Relaxed structures from a DFT study of Sr on Sc's site in Sc2O3 (Ia-3)

They can include metastable forms and reference structures, such as a clean host or a free molecule. Learned potentials proposed many of the starting structures, and made any amorphous part.

A periodic cell (O48Sc31Sr, charge -1), relaxed in DD-RSH-CAM:
80
Lattice="0 0 -9.8336 0 9.8336 0 9.8336 0 0" pbc="T T T"
Sr 0.006 0.004 -9.826
Sc 4.918 0 -9.828
Sc 0.002 4.916 -9.829
Sc 4.919 4.917 -9.828
Sc 7.368 7.019 -9.786
Sc 2.495 7.666 -9.802
O 3.488 1.277 -8.885
O 6.27 3.63 -8.887
O 1.391 6.145 -8.885
O 8.29 8.444 -8.68
O 0.945 3.486 -8.551
O 3.622 3.969 -8.454
O 5.851 6.275 -8.518
O 4.037 8.442 -8.531
O 6.147 0.943 -8.439
O 8.684 1.547 -8.437
O 8.538 5.8 -8.437
O 1.394 8.682 -8.281
Sc 4.89 2.444 -7.726
Sc 9.809 7.34 -7.661
Sc 2.104 4.889 -7.385
Sc 7.015 4.898 -7.367
Sc 2.818 9.791 -7.36
Sc 7.669 0.026 -7.334
Sc 9.793 2.468 -7.012
Sc 4.938 7.372 -7.008
O 1.279 0.943 -6.342
O 8.525 3.985 -6.269
O 3.626 5.848 -6.303
O 6.206 8.892 -6.262
O 3.971 1.374 -6.208
O 5.849 3.525 -6.204
O 0.943 6.268 -6.198
O 8.892 8.444 -6.141
O 1.376 3.62 -5.859
O 8.444 1.297 -5.793
O 6.31 6.208 -5.842
O 3.561 8.523 -5.844
Sc 0.001 0 -4.911
Sc 4.919 0 -4.911
Sc 2.446 2.102 -4.94
Sc 7.374 2.821 -4.892
Sc 0.001 4.917 -4.911
Sc 4.919 4.917 -4.911
Sc 2.463 7.013 -4.93
Sc 7.391 7.731 -4.884
O 6.276 1.311 -3.979
O 3.526 3.625 -3.981
O 8.461 6.213 -3.964
O 1.393 8.537 -4.028
O 0.945 1.389 -3.683
O 3.632 0.941 -3.56
O 8.894 3.566 -3.625
O 1.312 5.849 -3.554
O 3.988 6.308 -3.62
O 5.866 8.46 -3.615
O 6.21 3.986 -3.52
O 8.558 8.89 -3.482
Sc 4.9 2.462 -2.815
Sc 0.044 7.365 -2.81
Sc 7.02 0.043 -2.462
Sc 2.823 4.936 -2.456
Sc 2.169 9.807 -2.488
Sc 7.733 4.944 -2.439
Sc 0.028 2.494 -2.162
Sc 4.947 7.389 -2.097
O 8.445 1.149 -1.541
O 1.299 4.035 -1.387
O 6.215 5.865 -1.369
O 1.151 8.288 -1.385
O 3.689 8.89 -1.384
O 5.801 1.392 -1.292
O 3.986 3.559 -1.305
O 8.891 6.346 -1.272
O 1.55 1.392 -1.147
O 8.446 3.687 -0.939
O 3.567 6.204 -0.936
O 6.348 8.557 -0.938
Sc 7.341 2.167 -0.021
Sc 2.47 2.817 -0.037

A periodic cell (O48Sc31Sr, net moment 1 μB), relaxed in DD-RSH-CAM with forces of up to 0.19 eV/Å left:
80
Lattice="0 0 -9.8336 0 9.8336 0 9.8336 0 0" pbc="T T T"
Sr 0.041 0.011 -9.812
Sc 4.904 0.028 -9.806
Sc 0.003 4.921 -9.824
Sc 4.937 4.899 -9.827
Sc 7.36 7.036 -9.783
Sc 2.568 7.585 -9.646
O 3.476 1.277 -8.885
O 6.279 3.624 -8.882
O 1.395 6.13 -8.857
O 8.297 8.458 -8.695
O 0.941 3.488 -8.556
O 6.135 0.936 -8.452
O 8.69 1.53 -8.452
O 3.626 3.969 -8.452
O 5.849 6.278 -8.517
O 4.055 8.446 -8.513
O 8.532 5.81 -8.446
O 1.402 8.661 -8.259
Sc 4.892 2.455 -7.722
Sc 9.796 7.333 -7.647
Sc 2.109 4.875 -7.368
Sc 7.017 4.901 -7.368
Sc 7.663 0.025 -7.34
Sc 2.815 9.805 -7.343
Sc 9.786 2.468 -7.025
Sc 4.953 7.368 -6.987
O 1.275 0.946 -6.346
O 8.526 3.983 -6.278
O 3.626 5.857 -6.301
O 6.205 8.898 -6.257
O 3.971 1.382 -6.21
O 5.847 3.53 -6.203
O 0.943 6.271 -6.189
O 8.885 8.448 -6.14
O 1.373 3.621 -5.869
O 8.438 1.298 -5.806
O 6.315 6.212 -5.835
O 3.56 8.533 -5.834
Sc 2.454 2.134 -4.968
Sc 4.928 0.007 -4.916
Sc 9.82 0.012 -4.924
Sc 7.372 2.821 -4.899
Sc 0.003 4.903 -4.926
Sc 4.919 4.918 -4.913
Sc 2.47 7.02 -4.927
Sc 7.377 7.74 -4.884
O 6.282 1.312 -3.971
O 3.528 3.634 -3.982
O 8.47 6.218 -3.971
O 1.379 8.552 -3.996
O 0.945 1.419 -3.705
O 3.635 0.966 -3.566
O 8.888 3.571 -3.629
O 1.308 5.85 -3.564
O 3.984 6.302 -3.615
O 5.856 8.462 -3.607
O 6.215 3.995 -3.52
O 8.559 8.888 -3.473
Sc 0.019 7.329 -2.885
Sc 4.91 2.481 -2.817
Sc 2.159 0.094 -2.575
Sc 7.005 0.041 -2.455
Sc 2.819 4.934 -2.452
Sc 7.729 4.947 -2.451
Sc 0.01 2.512 -2.16
Sc 4.931 7.357 -2.103
O 8.447 1.142 -1.527
O 1.293 4.043 -1.386
O 6.23 5.876 -1.377
O 3.517 8.841 -1.409
O 5.784 1.384 -1.292
O 3.986 3.557 -1.307
O 8.938 6.418 -1.272
O 1.313 8.218 -1.345
O 1.536 1.405 -1.164
O 8.442 3.707 -0.945
O 3.589 6.186 -0.91
O 6.263 8.559 -0.933
Sc 7.342 2.165 -0.025
Sc 2.468 2.825 -0.037

A periodic cell (O48Sc31Sr, net moment 1 μB), relaxed in HSE06 with forces of up to 0.21 eV/Å left:
80
Lattice="0 0 -9.8336 0 9.8336 0 9.8336 0 0" pbc="T T T"
Sc 7.255 2.176 -9.754
Sc 0.013 4.898 -9.809
Sc 4.907 4.932 -9.83
Sc 7.369 7.005 -9.795
Sc 2.482 7.67 -9.808
Sc 4.902 9.819 -9.822
O 3.475 1.272 -8.895
O 6.269 3.643 -8.878
O 1.38 6.135 -8.901
O 8.289 8.451 -8.698
O 0.943 3.466 -8.563
O 3.621 3.971 -8.451
O 5.849 6.285 -8.524
O 4.026 8.434 -8.541
O 6.123 0.942 -8.416
O 8.666 1.546 -8.45
O 8.536 5.785 -8.446
O 1.371 8.693 -8.302
Sc 4.864 2.449 -7.709
Sc 9.803 7.343 -7.677
Sc 2.103 4.891 -7.385
Sc 7.009 4.912 -7.353
Sc 2.801 9.786 -7.37
Sc 7.667 0.014 -7.325
Sc 9.79 2.467 -7.013
Sc 4.926 7.372 -7.012
O 1.266 0.94 -6.357
O 8.522 3.987 -6.286
O 3.628 5.843 -6.313
O 6.195 8.888 -6.274
O 3.96 1.377 -6.216
O 5.84 3.523 -6.203
O 0.941 6.283 -6.213
O 8.879 8.433 -6.128
O 1.376 3.626 -5.868
O 3.542 8.529 -5.852
O 8.438 1.291 -5.795
O 6.315 6.212 -5.839
Sc 2.453 2.108 -4.959
Sc 0.004 0.001 -4.92
Sc 4.9 0.004 -4.932
Sc 7.372 2.818 -4.906
Sc 4.913 4.918 -4.918
Sc 9.83 4.937 -4.936
Sc 2.456 7.014 -4.939
Sc 7.376 7.728 -4.887
O 6.263 1.307 -3.998
O 3.521 3.629 -3.984
O 8.446 6.228 -3.966
O 1.384 8.531 -4.029
O 0.966 1.395 -3.711
O 8.909 3.583 -3.652
O 3.636 0.94 -3.562
O 1.31 5.843 -3.557
O 3.991 6.318 -3.627
O 5.855 8.46 -3.622
O 6.208 3.979 -3.525
O 8.562 8.934 -3.41
Sc 4.896 2.465 -2.823
Sc 0.046 7.353 -2.802
Sc 6.941 0.015 -2.503
Sc 2.838 4.948 -2.469
Sc 7.724 4.933 -2.475
Sc 2.177 9.796 -2.505
Sc 0.162 2.564 -2.244
Sc 4.942 7.376 -2.095
O 8.495 1.224 -1.695
O 1.312 4.058 -1.393
O 6.216 5.847 -1.378
O 1.129 8.29 -1.378
O 3.688 8.889 -1.395
O 5.849 1.394 -1.286
O 4.001 3.552 -1.303
O 8.893 6.274 -1.274
O 1.563 1.396 -1.17
O 8.438 3.541 -0.989
O 3.562 6.207 -0.938
O 6.349 8.555 -0.945
Sr 0.008 0.031 0
Sc 2.485 2.813 -0.037
